Computed values

We ran r2SCAN meta-GGA on TaTi2SiC4 [P3m1] and found that its volume is 13 Å³ per atom.
We ran DFT (PBEsol) on Cs2AgRhCl6 [P-3m1] and found that its volume is 29 Å³ per atom.
We ran Tersoff (force field) on SiGe [R-3m] (-1.5% biaxial strain in the (0001) plane) and found that its volume is 21 Å³ per atom.
When AlGa3PAsSb2 [Pm] is calculated with HSE06 hybrid DFT, the volume is 25 Å³ per atom.
When Cu2Au7 [P-31m] is calculated with HSE06 hybrid DFT, the volume is 17 Å³ per atom.
We ran PET-OMAD-S (machine-learned potential) on Sc2MoB6 [P6/mmm] and found that its volume is 9 Å³ per atom.
We ran GFN1-xTB (tight binding) on ordered PbSe0.8Te0.2 [R-3m] ((0001) biaxial strain, ε = +1%) and found that its volume is 27 Å³ per atom.
We ran DFT-LDA on Y2SeS [R3m] and found that its volume is 21 Å³ per atom.
We ran r2SCAN meta-GGA on Ca2CuO3 [Immm] (+1.5% uniaxial strain along [001]) and found that its volume is 12 Å³ per atom. Measurements on unstrained Ca2CuO3 (Immm) find a volume of 12.56 Å³/atom (diffraction).
We ran PET-OMat-S (machine-learned potential) on Ga3Al2P2Sb3 [R3m] and found that its volume is 26 Å³ per atom.
When stannite Cu2ZnSiTe4 ((100) biaxial strain, ε = +2.4%) is calculated with BEEF-vdW, the volume is 29 Å³ per atom.
We ran HSE06+D3 on Ag2TeI6 [R-3] and found that its volume is 37 Å³ per atom.
When ZnCd2 [Fm-3m] is calculated with r2SCAN meta-GGA, the volume is 21 Å³ per atom.
We ran r²SCAN+rVV10 on LuCo4Au [F-43m] and found that its volume is 14 Å³ per atom.
We ran r2SCAN meta-GGA on ordered ZnS0.25Te0.75 [C2/m] and found that its volume is 22 Å³ per atom.
We ran Hartree-Fock+SOC on TaP [I4_1md] and found that its volume is 16 Å³ per atom.